With GGA-PBE, we obtain for a neutral As vacancy (next to 2 Al and 2 Ga) in Ga3AlAs2Sb2 in Pmm2 (32-atom cell) an avg. 1NN radial relaxation around the defect (+ outward, − inward) of -0.190 Å and a maximum change in position of a host atom of 0.633 Å.
With GGA-PBEsol, we obtain for the (111) L12 LaPd3 surface (9.6 Å thick) an average distance from each atom to its closest neighbor of 2.855 Å, a height difference between the highest and lowest nuclei in the film of 7.525 Å and a closest atom–atom distance of 2.833 Å.
Calculations on the (010) ordered Ga0.75Al0.25P0.5As0.5 surface in Cm, #8 (5.9 Å thick) with r²SCAN yield an electron affinity of 4.96 eV.
Calculations on B4AsN3 in P-43m with GGA-PBEsol yield a volume per atom of 7.7 Å³ per atom.
Calculations on Ta3Al2SiC5 in P1, #1 with MACE-MPA-0 (machine-learned potential) yield an E_form of -0.05 eV atom⁻¹.
With GGA-PBE, we obtain for the (11-20) surface of ScH2Cl in P6/mmm (5.4 Å film) a surface formation energy of 0.54 J/m².
Calculations on Sn4CuAu3 in P-3m1, #164 with r²SCAN yield a density of electronic states g(E) within roughly 0.4 eV on either side of the Fermi level of 0.353 states/eV per atom.
With PET-OMat-S (machine-learned potential), we obtain for Ti8Mn4Be3Os in Pm-3m, #221 an E_form of -0.30 eV atom⁻¹.
With MACE-MPA-0 (machine-learned potential), we obtain for CuInO2 (copper indium oxide) in P3m1, #156 a volume per atom of 14.5 Å³ per atom. Experiment gives CuInO2 (R-3m) a volume of 13.60 Å³/atom (diffraction).
With GGA-PBEsol, we obtain for the (100) CeNi2GaAs surface in I4mm, #107 (6.1 Å thick) (remark: doubtful) a density of electronic states g(E) within roughly 0.2 eV on either side of the Fermi level of 2.186 states/eV per atom.
Calculations on the (110) fluorite-type PtGa2 surface in Fm-3m, #225 (10.5 Å thick) with GGA-PBE yield a density of electronic states g(E) within roughly 0.2 eV on either side of the Fermi level of 0.397 states/eV per atom.
Calculations on WCrSi4 in Cmmm, #65 with GGA-PBE (remark: without LO-TO splitting) yield a highest phonon wavenumber at q = 0 (without LO–TO splitting) of 452 cm^-1.